formula; space group; system; functional; remark; result; experiment
ZrVS3Se; Pm; -; optB88-vdW+SOC; -; "density of states within about 0.2 eV of the Fermi level 0.523 states/eV per atom; largest spin moment on one atom 1.100 μB; largest orbital moment on one atom, in size 0.029 μB"; -
Mn2FeZnC; P4/mmm; -; PBEsol; without LO-TO splitting; highest zone-center phonon 767 cm⁻¹; -
C26H10F4S4; P21/c; at a pressure of 2 GPa; rev-vdW-DF2; doubtful: the cell isn't fully relaxed; electron effective mass 3.55 electron masses; -
C16H8F2N2O2; P21/c; -; rVV10; -; volume 9.8 Å³ per atom; volume = 10.15 Å³/atom (100 K, diffraction)
ZrTiN2; P3m1; -; WC; -; calculated band gap 0.00 eV; -
BaCa2Hg4; Immm; -; r²SCAN+SOC; -; density of states within about 0.2 eV of the Fermi level 0.647 states/eV per atom; -
W3Se4STe; Cm; at 4 GPa; r²SCAN+D3(BJ); -; "longest distance from Te to its first shell of neighbours 2.697 Å; change in volume -6.765 %"; -
LaTaN2O; Fmmm; uniaxial [100] strain of -3%; r²SCAN; -; "hole mass (harmonic mean over directions) 0.317 m_e; energy relative to the unstrained cell 14.39 meV/atom; uniaxial stress, positive in tension -11.74 GPa"; -
alpha-TeO2; P41212; -; r²SCAN; -; calculated band gap 3.40 eV; optical gap = 3.5 eV
HfPtSe2Te2; P3m1; -; rev-vdW-DF2; -; formation energy -0.70 eV per atom; -
Ta2V2CrRh; Pm; -; r²SCAN; -; calculated band gap 0.00 eV; -
MgHgSe2; Cm; -; HSE06; -; energy relative to the Cm order 1.140 meV/atom; -
TaNbRu4; P-3m1; -; r²SCAN+rVV10; -; calculated band gap 0.00 eV; -
Cs2NiRhS4; P2/c; -3% uniaxial strain along [010], other dimensions held; HSE12; -; largest spin moment on one atom 1.376 μB; -
C8H6N2S6; P21/c; -; r²SCAN; -; electron effective mass 1.03 electron masses; -
Al2TaNbO8; Cm; -3% biaxial strain in the (100) plane; LDA; -; calculated band gap 3.85 eV; -